First-principles data

RuVO4 in No. 14 / LAK (remark: doubtful: it includes the strain energy of another functional's geometry) / formation enthalpy -1.80 eV/atom
Zn4S3Se in No. 156, +2% biaxial strain in the (0001) plane, other dimensions held / PBE0@PBE / theoretical band gap 3.09 eV
LiBiF4 in No. 166 / r2SCAN+D3(BJ) / formation enthalpy -2.63 eV/atom
MnZnOTe in No. 156 / HSE06 hybrid DFT / net magnetization 1.25 Bohr magnetons per atom
wurtzite CdO in P63mc / B3LYP / theoretical band gap 1.24 eV [observed: CdO (Fm-3m): optical gap 2.3 eV (direct)]
InGa2BN4 in No. 8 / DFT (PBEsol) / average distance from the Ga site to its 4 nearest neighbors 1.950 Å
SnGe4Te5 in Cm / AM05 / conduction-band effective mass 0.23 m_0
HfTi3AlN3 in No. 187, -1% uniaxial strain along [11-20] / DFT (PBEsol) / cell volume per atom 11.6 Å3/atom
HfTaC2 in No. 10, P4/mmm order / r2SCAN meta-GGA / cell volume per atom 11.7 Å3/atom
In2NP in P-4m2 / PET-MAD-S 1.6 (machine-learned potential) / G_Hill 36.17 GPa / aggregate Young's modulus Y (VRH) 95.86 GPa / second-order elastic constant C11 159.4 GPa / second-order elastic constant C12 43.29 GPa / second-order elastic constant C13 75.48 GPa / second-order elastic constant C33 116.9 GPa
Mg4TiSiO8 in No. 156 / r2SCAN meta-GGA / theoretical band gap 5.00 eV
SnBiSbSe4, sheet / DFT-LDA (remark: doubtful) / ionization potential (IP) 5.62 eV
CdMg3Te4 in No. 38 / DFT (PBEsol) / cell volume per atom 35.2 Å3/atom
Ge2NCl, 2D sheet / HSE06@PBE / theoretical band gap 1.17 eV
Au5PdSn6 in No. 164 / r2SCAN meta-GGA / formation enthalpy -0.20 eV/atom
W2Mo2Se3STe4, 2D sheet, +1% biaxial strain in its plane / r2SCAN meta-GGA / average nearest-neighbor distance 2.563 Å / thickness excluding van der Waals radii 3.493 Å / shortest Te–neighbor distance in the first coordination shell 2.712 Å / maximum first-shell Te–neighbour separation r_max 2.726 Å
TiTaS2Te2, 2D sheet, +1% biaxial strain in its plane / DFT (PBE) / electronic density of states near the Fermi level (within about 0.2 eV) 0.591 states/eV per atom
NbMo3S8 in Pmm2, +3% uniaxial strain along [001] / r2SCAN+D3(BJ) / electronic density of states near the Fermi level (within about 0.4 eV) 0.218 states/eV per atom / elastic strain energy 9.840 meV per atom / uniaxial stress σ (positive in tension) 5.846 GPa
InB7N8 in No. 35, at 2 GPa / rev-vdW-DF2 / maximum first-shell In–neighbour separation r_max 1.889 Å / dilatation ΔV/V -4.617 %
Ca2Ta2O7 in No. 227, +0.75% biaxial strain in the (111) plane / DFT (PBEsol) / conduction-band effective mass 0.70 m_0
BaHg2As2 in No. 139, +2.4% uniaxial strain along [110] / DFT (PBEsol) / cell length a 4.590 Å / c 12.19 Å / density ρ 8.905 g/cm3 / average nearest-neighbor distance 2.893 Å / shortest Hg–neighbor distance in the first coordination shell 2.877 Å / maximum first-shell Hg–neighbour separation r_max 3.289 Å
ScIn2AlN4 in No. 156 / PET-MAD-S 1.6 (machine-learned potential) / second-order elastic constant C44 54.74 GPa / ν (Hill average) 0.324 / speed of sound (longitudinal, polycrystalline) 6.613 km/s / vt (polycrystal) 3.375 km/s / Debye temperature from elastic constants 467.4 K
As2Te2S in R3m / DFT-LDA (remark: doubtful: the gap is so narrow that the bands may be inverted) / hole conductivity effective mass (directional harmonic mean) 0.036 m_0
Al2CTe in No. 160, +1.5% shear strain between [1-100] and [0001] / DFT (PBEsol) / average nearest-neighbor distance 2.142 Å / shortest Al–neighbor distance in the first coordination shell 1.934 Å / maximum first-shell Al–neighbour separation r_max 2.111 Å
orthorhombic LiInSe2 / DFT (PBEsol) / hole conductivity effective mass (directional harmonic mean) 0.590 m_0
Ba2SrZr3O9 in No. 123 / MACE-MPA-0 (machine-learned potential) / G_Hill 85.52 GPa / aggregate Young's modulus Y (VRH) 216.0 GPa / second-order elastic constant C11 294.2 GPa / second-order elastic constant C12 81.63 GPa / second-order elastic constant C13 80.17 GPa / second-order elastic constant C33 293.1 GPa
W2SSe3 in No. 187 / SCAN / theoretical lowest direct band-gap energy E_dir 0.699 eV
Cs3Ta2NbO9 in No. 164 / DFT (PBE) / density ρ 7.758 g/cm3 / average nearest-neighbor distance 2.242 Å / cell length a 5.861 Å / c 7.178 Å / average distance from the Cs site to its 12 nearest neighbors 2.930 Å
MnFeCr4S8 in No. 216, -2% uniaxial strain along [110] / DFT (PBEsol) (remark: not the ground state) / net magnetization 1.44 Bohr magnetons per atom
WTiO4 in No. 65, +2% uniaxial strain along [010] / DFT (PBE) / theoretical band gap 0.00 eV
HgCl in No. 221 / r2SCAN+D3(BJ) (remark: doubtful) / formation enthalpy -0.24 eV/atom [observed: Hg2Cl2 (I4/mmm): formation enthalpy -265.22 kJ/mol (298 K)]
4H-SiC, +1.6% uniaxial strain along [1-100] / DFT (PBEsol) / cell volume per atom 10.5 Å3/atom [observed: unstrained SiC (R3m): volume 10.35 Å³/atom (diffraction)]